Calculated properties

Formula & Symmetry & Functional & Result & experiment \\
\hline
NdSmBr3 & C2/m & r2SCAN+rVV10 & hole eff. mass (b direction) 1.8 mₑ; hole effective mass at 9 degrees from the crystallographic a direction 2.4 mₑ; hole eff. mass (9° from ab-plane normal) 9.7 mₑ & - \\
hexagonal BaSrIn6 & P-6m2 & DFT-r2SCAN & V_zz(Ba) -2.12 ×10²¹ V/m²; electric field gradient asymmetry η at the barium nucleus 0.00; magnitude of e²qQ/h at the Ba site 12.1 MHz; highest Ba NQR frequency 6.04 MHz; V_zz(Sr) -1.09 ×10²¹ V/m²; electric field gradient asymmetry η at the strontium nucleus 0.00 & - \\
rhombohedral Cr2GeN & R-3m & DFT-r2SCAN & V_zz(Cr) 1.08 ×10²¹ V/m²; electric field gradient asymmetry η at the chromium nucleus 0.78; magnitude of e²qQ/h at the Cr site 3.92 MHz; highest Cr NQR frequency 2.15 MHz; V_zz(Ge) -17.8 ×10²¹ V/m²; electric field gradient asymmetry η at the germanium nucleus 0.02 & - \\
cubic ScW2 & Fd-3m & DFT-r2SCAN & nearest-neighbour spacing d(W–W) 2.69 Å; first-neighbor distance r(Sc–W) 3.16 Å & - \\
tetragonal CaLaRh2 & P4/mmm & DFT-r2SCAN & first-neighbor distance r(Ca–Rh) 3.02 Å; first-neighbor distance r(La–Rh) 3.02 Å & - \\
hexagonal Ba3FeN3 & P63/m & DFT-r2SCAN & m_e* 2.10 mₑ & - \\
triclinic SiO2 & P-1 & r2SCAN shifted to the HSE06 gap & direct absorption edge (α = 1 μm⁻¹) 9.04 eV; calculated absorption threshold measured from the band-gap energy 1.42 eV; direct absorption edge (α = 10 μm⁻¹) 9.52 eV; direct absorption coefficient at 589 nm 0.00 per μm; ideal solar cell efficiency for a 0.5 μm thick absorber with direct absorption only 0.0 % & - \\
Y2Co3Al & R-3m & DFT-r2SCAN & site-projected magnetic moment of Y -0.21 μ_B; site-projected magnetic moment of Co 1.72 μ_B & - \\
orthorhombic Na2MoO2F4·H2O & P212121 & r2SCAN+rVV10 & calculated E_g^dir 4.08 eV & - \\
monoclinic ZrW2O8 & C2/m & r2SCAN+rVV10 & bulk/shear modulus ratio 1.07; speed of longitudinal sound waves 3.49 km s⁻¹; shear sound velocity 2.25 km s⁻¹; mean sound velocity v_m 2.47 km s⁻¹; T_D 303 K; κ_min 0.76 W m⁻¹ K⁻¹ & ZrW2O8 (P213): Debye temperature = 311 K (calorimetric, low-temperature heat capacity) \\
FePt2 & Cmcm & DFT-r2SCAN & bare conduction-electron plasma energy E_p 5.62 eV; smallest eigenvalue of the unscreened plasma frequency tensor 4.52 eV; negative of the ratio of the real to the imaginary part of the permittivity at 633 nm 0.25; total solar absorptance of an opaque surface 33 %; luminous transmittance of a 10 nm thick film 15 %; width of the hyperbolic frequency range 0.00 eV & - \\
FeAgGa & P4/nmm & DFT-r2SCAN & bare conduction-electron plasma energy E_p 6.09 eV; smallest eigenvalue of the unscreened plasma frequency tensor 5.53 eV; lowest plasmon energy ħω_pl 13.02 eV; negative of the ratio of the real to the imaginary part of the permittivity at 633 nm 0.11; total solar absorptance of an opaque surface 39 %; luminous transmittance of a 10 nm thick film 30 % & - \\
rhombohedral Ba4N2HCl & R-3m & r2SCAN+rVV10 & m_e* 0.74 mₑ & - \\
monoclinic HfMoO4 & C2/m & r2SCAN+U & magnitude of e²qQ/h at the Mo site 5.20 MHz; highest Mo NQR frequency 1.54 MHz & - \\
tetragonal Gd2Pd2Cd & P4/mbm & DFT-r2SCAN & nearest-neighbour spacing d(Pd–Pd) 2.79 Å; first-neighbor distance r(Gd–Pd) 2.87 Å; first-neighbor distance r(Pd–Cd) 3.02 Å & - \\
monoclinic Pb2YTaO6 & C2/m & r2SCAN shifted to the HSE06 gap & n(0) 2.34; electronic part of the relative permittivity (ε_el) 5.48; optical constant n at 589 nm 2.43; static electronic birefringence 0.040; birefringence Δn at 589 nm 0.054; Abbe value 19 & - \\
orthorhombic TaOF3 & Cmcm & r2SCAN+rVV10 & compression modulus 77 GPa & - \\
monoclinic MnV2(PO4)3 & C2/c & r2SCAN+U & total magnetic moment per atom 0.11 μ_B/atom & - \\
monoclinic SrCa2MoO6 & P21/c & r2SCAN with spin–orbit coupling & VB spin splitting 0.00 meV; spin-splitting parameter α of the valence band 0.00 eV Å; spin-splitting energy ΔE (CB) 0.00 meV; spin-splitting coefficient α for conduction electrons 0.00 eV Å & - \\
orthorhombic TlV2SbO8 & Pnma & DFT-r2SCAN & electron mass parallel to the b-axis 1.4 mₑ; effective mass of electrons along the crystallographic a axis 10 mₑ; m_e*[001] 15 mₑ & - \\
Sr4Pd3Ag & Pmm2 & DFT-r2SCAN & palladium 4d occupation number per atom 9.7; centre of gravity of the occupied Pd 4d states with respect to the Fermi energy -2.56 eV; silver 4d occupation number per atom 9.9; centre of gravity of the occupied Ag 4d states with respect to the Fermi energy -5.24 eV & - \\
orthorhombic Ag2InAl & Pmm2 & DFT-r2SCAN & partial DOS of Ag 4d states at E_F per eV and Ag atom 0.052; partial DOS of In 5s states at E_F per eV and In atom 0.086; partial DOS of In 5p states at E_F per eV and In atom 0.28; partial DOS of Al 3p states at E_F per eV and Al atom 0.30 & - \\
hexagonal K2ReH9 & P-62m & r2SCAN shifted to the HSE06 gap & ordinary refractive index at 589 nm 1.74; n (E ∥ c, λ = 589 nm) 1.73 & - \\
hexagonal Sc3Mg3IrGe2 & P-62m & DFT-r2SCAN & C11 149 GPa; C12 53.7 GPa; C13 58.3 GPa; C33 144 GPa; C44 72.4 GPa & - \\
orthorhombic LaIrSn & Pnma & DFT-r2SCAN & 400–700 nm absorption cross section per volume of a sphere in water in the small-particle limit 15 μm²/μm³; 700–1350 nm absorption cross section per volume of a sphere in water in the small-particle limit 5.9 μm²/μm³ & - \\
Ti3Fe2Ru & P4/mmm & DFT-r2SCAN & elastic shear modulus 99.1 GPa; elastic modulus (E) 247 GPa; negative ratio of transverse to axial strain 0.24; density 7.33 g/cc; K 160 GPa; universal anisotropic index 0.29 & - \\
monoclinic Cu2BS3 & Cc & DFT-r2SCAN & density of states at the Fermi energy 0.53 per eV per atom & - \\
tetragonal TaSn2 & I4/mcm & DFT-r2SCAN & bare conduction-electron plasma energy E_p 5.21 eV; smallest eigenvalue of the unscreened plasma frequency tensor 4.97 eV; lowest plasmon energy ħω_pl 16.74 eV; total solar absorptance of an opaque surface 43 %; luminous transmittance of a 10 nm thick film 24 %; width of the hyperbolic frequency range 0.00 eV & - \\
hexagonal Cs6VP4 & P63mc & r2SCAN+rVV10 & saturation magnetic polarisation J_s 0.026 T; spin polarization ratio at the Fermi level -85 % & - \\
tetragonal PdTiO4 & I41md & DFT-r2SCAN & palladium 4d occupation number per atom 7.8; occupied Pd 4d band center relative to the valence band maximum -4.07 eV; titanium 3d occupation number per atom 1.9; occupied Ti 3d band center relative to the valence band maximum -3.86 eV; oxygen 2p occupation number per atom 4.8; occupied O 2p band center relative to the valence band maximum -3.22 eV & - \\
Y2IrGa3 & Cm & DFT-r2SCAN & volume per atom 19.7 Å³ per atom & - \\
Cs2BaMnBr6 & Fm-3m & DFT-HSE06 & calculated E_g^dir 5.05 eV & - \\